According to HSE06 hybrid DFT, CsMgAgS₂ [Cmme, orthorhombic] has a calculated band-gap energy of 3.36 eV. At the GW (G₀W₀@HSE06) level, CsBrF2 [Pnnm] (+1.5% biaxial strain in the (010) plane, other dimensions held) shows a calculated band-gap energy of 8.13 eV. According to HSE03, Zr₂AuAg [Cmmm, orthorhombic] has a calculated band-gap energy of 0.00 eV. According to DFT (PBEsol), ZnAl₄Sb₄S [R3m, rhombohedral] (strained +3.38% in shear between [0001] and [11̄00]) has a calculated band-gap energy of 0.29 eV. At the HSE06 hybrid DFT level, BaCu₃In [I4mm, tetragonal] shows a calculated band-gap energy of 0.00 eV. According to HSE06 hybrid DFT, Ag4OBrI [I4mm] has a calculated band-gap energy of 0.92 eV. At the PBEsol+DMFT level, LiNaNb₂S₆ [Pmm2, orthorhombic] shows a calculated band-gap energy of 0.50 eV. At the OFR2 level, Co₅Al₃ [Im3̄m, cubic] shows a calculated band-gap energy of 0.00 eV. When SrO (phase not stated) is measured, the band gap is 5.7 eV (indirect, approximate). According to DFT (PBEsol), SrO (strontium oxide) [P6₃/mmc, hexagonal] has a calculated band-gap energy of 2.61 eV. According to DFT (PBEsol), AlZrZn₂ [Amm2, orthorhombic] has a calculated band-gap energy of 0.00 eV. In experiments on SrFeO3 (Pm-3m), the band gap is 0.0 eV (film, ellipsometry). At the HSE06 hybrid DFT level, perovskite strontium ferrate(IV) (+4.5% strain applied along the [001] axis) shows a calculated band-gap energy of 0.00 eV. According to DFT (PBEsol), CuGaC₄P₃N [R3m, rhombohedral] (remark: doubtful: it relaxed to a cell whose proportions differ from the given one's by over 8%) has a calculated band-gap energy of 2.44 eV. At the r2SCAN+D3(BJ) level, ScHAt₂ [P6₃/mmc, hexagonal] shows a calculated band-gap energy of 2.01 eV. At the HISS level, HfAu₂Zn [P4/mmm, tetragonal] shows a calculated band-gap energy of 0.00 eV. At the HSE06 hybrid DFT level, HfZrRh4 [F-43m] shows a calculated band-gap energy of 0.00 eV. At the HSE06 hybrid DFT level, SrZnP [C2/m, monoclinic] shows a calculated band-gap energy of 1.03 eV.